Calculated properties

At the GFN1-xTB (tight binding) level, Ga$_4$Al$_2$As$_5$P (C222) shows a polycrystalline longitudinal sound velocity of 4.783 km s⁻¹, an isotropic aggregate V$_S$ of 2.617 km s⁻¹ and an elastic-constant Debye temperature T$_D$ of 305.8 K. At the HSE06 level, Ta$_{\mathrm{Zr}}$ (site 2 of 2) in Y$_4$Zr$_3$O$_{12}$ (P$\bar{1}$) (1-in-6 replacement) shows a calculated largest energy gap near the Fermi level of 4.331 eV, a calculated HOMO-LUMO gap of 1.439 eV, a net spin magnetisation per cell of 1 μ_B and a largest atomic spin magnetic moment of 0.414 μ_B. At the HSE06 level, Si substituting for Sb in RbGaSbH (P3m1) (1 in 9) shows a calculated largest energy gap near the Fermi level of 1.399 eV and a calculated HOMO-LUMO gap of 0.000 eV. According to r²SCAN, V$_5$Mo (P$\bar{3}$m1) has a DOS within ~0.4 eV of E$_F$ of 1.349 states/eV per atom. According to rVV10, NbWS$_3$Se (P3m1) has a K$_0$ of 56 GPa. At the r²SCAN+rVV10 level, the (001) surface of Nb4CrN5 (I4/m) (8.6 Å film) shows a work function φ of 3.1 eV. According to PBEsol, La$_{\mathrm{Ca}}$ (site 2 of 3) in Sr$_3$Ca$_5$ (Cmmm) (1-in-20 replacement) has a DOS within ~0.4 eV of E$_F$ of 1.353 states/eV per atom. At the PBEsol level, Fe$_{\mathrm{Pt}}$ in PtIn$_6$ (P4/mmm) (1-in-4 replacement) shows an energy of substitution of 1.9 eV. At the r²SCAN+rVV10 level, neutral Vac$_{\mathrm{Sn}}$ (site 2 of 2) in Pd$_3$Ni$_3$Ag$_2$Sn$_4$ (P2/m) (24 atoms/cell) shows a DOS within ~0.4 eV of E$_F$ of 0.485 states/eV per atom. At the HSE06 level, FeIr$_2$Rh (110) (Pmm2) (8.7 Å thick film) (remark: not the ground state) shows a calculated energy band gap of 0.0 eV. At the PBEsol level, Mn$_5$Fe$_2$Ni$_3$ (110) (P4/mmm) (8.0 Å thick film) (remark: doubtful) shows a net magnetic moment μ of 1.6 μB/atom. According to PBEsol, CrAl$_7$ (Fm$\bar{3}$m) has a lattice parameter a of 7.896 angstrom. According to PET-OMat-S (machine-learned potential), N$_{\mathrm{C}}$ in lanthanum platinum borocarbide (I4/mmm) (1-in-5 replacement) has an energy of substitution of -1.9 eV. According to BEEF-vdW, BaNi2P2O8 (R-3) (remark: not the ground state) has a largest atomic spin magnetic moment of 1.602 μ_B. In the lab, BaNi2P2O8 (R-3) shows an ordered moment of 2 μB (for Ni, 4.2 K, neutron diffraction). At the HSE06 level, Ti$_2$MoAl (110) (P4/mmm) (6.8 Å thick film) shows a work function φ of 4.6 eV. According to SCAN+rVV10, Cd$_{\mathrm{Si}}$ (site 3 of 3) in 6H-carborundum (P6$_3$mc) (1-in-24 replacement) (remark: doubtful: it includes the strain energy of another functional's geometry) has an energy of substitution of 6.0 eV. At the r²SCAN level, Cl substituting for Br (3-fold site) in Ba4SbBr5 (C2/m) (1 in 15) shows a lattice parameter a of 19.74 angstrom, a lattice parameter b of 4.981 angstrom, a length of lattice vector c of 8.552 angstrom, a mean dopant-site bond length (CN = 3) of 3.065 angstrom and a relative variation of the volume per atom of -0.391 %. According to PET-OMat-S (machine-learned potential), Sb$_{\mathrm{P}}$ in a sheet of AgP$_2$VS$_6$ (1-in-4 replacement) (remark: not the ground state) has an energy of substitution of 1.3 eV. At the PBEsol level, ZrTiSn (P$\bar{6}$2m) shows a formation energy per atom of -0.5 eV per atom. At the r²SCAN level, LaNb$_2$O$_6$ (110) (C2/m) (14.7 Å thick film) shows a mean distance to the closest neighbouring atom of 1.958 angstrom, a separation of the film's two opposite outermost atomic planes of 13.85 angstrom and a minimum interatomic distance of 1.796 angstrom. According to HSE06, Cu$_{\mathrm{Pb}}$ in lead monoxide (I4/m) (1-in-12 replacement) (remark: doubtful) has a calculated largest energy gap near the Fermi level of 2.059 eV. In experiments on undoped PbO (phase not stated), the band gap is 2.8 eV. According to r²SCAN, Mg$_{\mathrm{Rh}}$ in metallic rhodium (Fm$\bar{3}$m) (1-in-27 replacement) has a lattice parameter a of 3.809 angstrom, a mean dopant-site bond length (CN = 12) of 2.694 angstrom and a relative variation of the volume per atom of 0.398 %. At the PBEsol level, HfTaGe (Pnma) shows a mean atomic volume of 18 Å3/atom. At the HSE12 level, Pb$_2$CdS$_3$ (001) (Cmcm) (8.7 Å thick film) shows a VBM depth below vacuum of 5.1 eV.